- ScCuGe(101̄0) (P6̄2m, no. 189), t_film = 22.3 Å: vdW-DF density of states within about 0.2 eV of the Fermi level 0.219 states/eV per atom
- Ti₂MoAu (P4/mmm, no. 123), neutral missing gold atom, supercell size: 32 atoms, reference: pure elements: GGA-PBEsol defect formation energy 2.37 eV
- GaSH (P1, no. 1), cadmium replacing gallium (site 2 of 2), substituted fraction x = 1/8: SOGGA11-X calculated gap between filled and empty levels 2.114 eV, net spin moment of the cell 1 μB, largest spin moment on one atom 0.176 μB
- MgHg₂Zn₂Te₅(112̄0) (R3m, no. 160), t_film = 6.7 Å: MS0 (remark: doubtful: it includes the strain energy of another functional's geometry) surface energy 0.25 J/m²
- CsNa₂H₂F(010) (Immm, no. 71), t_film = 4.6 Å: GGA-PBEsol electron affinity 0.74 eV
- Sr₆TaO₈ (Fm3̄m, no. 225), calcium replacing strontium, substituted fraction x = 1/12: r²SCAN lattice constant a 10.13 Å, mean distance from the doped site to its 6 nearest neighbours 2.474 Å, change in volume per atom -1.549 %
- LaAuSn (F4̄3m, no. 216): GGA-PBEsol volume 27.2 Å³ per atom
- Pd₃ZnIn₂(101) (P4/mmm, no. 123), t_film = 6.0 Å: PET-MAD-S 1.6 (machine-learned potential) surface energy 1.26 J/m²
- β1-Cu3Al (Fm-3m), V substituting for Al, 1 in 8: r2SCAN+rVV10 density of states within about 0.4 eV of the Fermi level 0.324 states/eV per atom, spin polarisation near the Fermi level 15.92 %, largest spin moment on one atom 2.232 μB
- ilmenite-type CuVO3 (R-3), Rh substituting for Cu, 1 in 8: r²SCAN lattice constant a 4.947 Å, lattice constant c 14.01 Å, mean distance from the doped site to its 6 nearest neighbours 2.061 Å, change in volume per atom 0.337 %
- TaO (tantalum(II) oxide) (Pm3̄m, no. 221), (110) surface, t_film = 9.9 Å: GGA-PBEsol density of states within about 0.2 eV of the Fermi level 0.567 states/eV per atom
- YbPd5 (P6/mmm): LAK (remark: doubtful: it includes the strain energy of another functional's geometry) energy of formation -0.38 eV per atom
- La3BiSe2 (P-3m1), (10-10) surface, 3.8 Å film: GGA-PBEsol work function 3.87 eV
- Cd2SnBr6 (C2/m), sheet, 1 layer: rVV10 cleavage energy 0.24 J/m²
- B20 RuGe (P213), Sn substituting for Ge, 12.5% Sn: HSE calculated widest gap near the Fermi level 0.560 eV, calculated gap between filled and empty levels 0.560 eV [experiment: undoped RuGe (B20 cubic, P213): band gap 0.15 eV (ceramic, electrical resistivity)]
- V₃WCo₄Ge₄ (Pm, no. 6): BLYP density of states within about 0.4 eV of the Fermi level 0.890 states/eV per atom
- Hf2Ti2Ni4Si3Ge (Cm): RPA@r2SCAN energy of mixing from HfTiNi2Si2 and HfTiNi2Ge2 in the R3m structure 6.026 meV/atom
- Y₅Si₃ (P6₃/mcm, no. 193), calcium replacing yttrium (15-fold site), 10% Ca doping: optB88-vdW density of states within about 0.4 eV of the Fermi level 0.626 states/eV per atom
- Gd₂ZrO₅(001) (Cmcm, no. 63), t_film = 10.9 Å: HSE net moment 1.75 μB per atom
- K2WO3S (P-1), Ta substituting for W, 1 in 4: ωB97X calculated gap between filled and empty levels 7.504 eV, net spin moment of the cell 1 μB, largest spin moment on one atom 0.377 μB
- Sn3PtS3Se5 (P3m1), Zr substituting for Pt, 1 in 4: DD-PBE0 calculated widest gap near the Fermi level 1.090 eV, calculated gap between filled and empty levels 1.090 eV
- MgTiAu₄(010) (Cmmm, no. 65), t_film = 12.9 Å: GGA-PBEsol density of states within about 0.2 eV of the Fermi level 0.697 states/eV per atom
- TiW₂ (Fd3̄m, no. 227): r2SCAN-L density of states within about 0.4 eV of the Fermi level 0.518 states/eV per atom
- GaAlP₂(112̄0) (R3̄m, no. 166), t_film = 9.6 Å: GGA-PBEsol electron affinity 4.38 eV
- LaTaO4 (Cmc21), (110) surface, 11.4 Å film: HSE electron affinity 1.07 eV
- Ni₂VPO₇ (Cm, no. 8), gold replacing nickel, substituted fraction x = 1/6: r2SCAN+rVV10 (remark: doubtful) calculated widest gap near the Fermi level 0.836 eV
- ScZr₂Zn₆, film, in (101̄0) orientation,, thickness ≈ 13 Å, indexed as {11-20} in the underlying hexagonal cell, Mg substituted for the outermost Zn: GGA-PBEsol density of states within about 0.2 eV of the Fermi level 0.881 states/eV per atom
- CaPdPtGe₂(100) (P4/nmm, no. 129), t_film = 6.5 Å: r²SCAN (remark: doubtful) density of states within about 0.2 eV of the Fermi level 0.544 states/eV per atom
- Ti4Co3 (P63/m), (0001) surface, 4.2 Å film: vdW-DF-cx density of states within about 0.2 eV of the Fermi level 1.023 states/eV per atom
- La2Au4Ga3Si (P-4m2), neutral Si-on-Ga antisite (4-fold site), 30-atom cell: GGA-PBEsol density of states within about 0.4 eV of the Fermi level 0.490 states/eV per atom
- RuAgO₃ (Pmmm, no. 47), neutral missing silver atom, supercell of 30 atoms: r²SCAN density of states within about 0.4 eV of the Fermi level 0.540 states/eV per atom
- InGaBP₃ (Cm, no. 8), neutral hydrogen at an interstitial site, supercell of 36 atoms: GGA-PBEsol (remark: doubtful: the moment doesn't fit the electron count, so bands are partly filled on this k-mesh) net spin moment of the cell 0.678 μB, largest spin moment on one atom 0.167 μB